- wurtzite CdS (P63mc): PBEsol computed maximum bandgap in the neighbourhood of the Fermi energy 0.990 eV, computed HOMO-LUMO energy gap ΔE_HL 0.990 eV [experiment: band gap = 2.4 eV (bulk)]
- ordered AlP₀.₅As₀.₅(112̄0) (#160), 15.8-Å-thick slab: r2SCAN valence band maximum below the vacuum level 5.76 eV
- 9R-ZnS(112̄0), 5.6-Å-thick slab: LDA valence band maximum below the vacuum level 6.31 eV [experiment: ZnS (phase not stated): ionisation energy = 7.5 eV (photothreshold)]
- V₂N(110) (#141), 7.0-Å-thick slab: PBEsol E_surf 3.09 J/m²
- Sn₄P₃(101̄1) (#166), 10.4-Å-thick slab: PBE density of states within about 0.2 eV of the Fermi energy 0.375 states/eV per atom
- γ-AlH₃: PBEsol cell parameter a 5.406 Å, length of lattice vector b 7.323 Å, lattice parameter c 5.728 Å, calculated density 1.318 g/cc, average nearest-neighbor distance 1.710 Å, min. internuclear distance 1.687 Å [experiment: a = 5.381, b = 7.356, c = 5.775 Å (293 K, diffraction, on the paper's own axes); AlH3 (R-3c): density = 1.42 g/cm³]
- CuPt-ordered In₀.₅Ga₀.₅Sb: LDA cell parameter a 4.426 Å, lattice parameter c 21.75 Å, calculated density 5.780 g/cc, average nearest-neighbor distance 2.670 Å, min. internuclear distance 2.623 Å
- C11b CuZr₂, Zn substituting for Cu, 1/9 substitution: LDA density of states within about 0.4 eV of the Fermi energy 0.731 states/eV per atom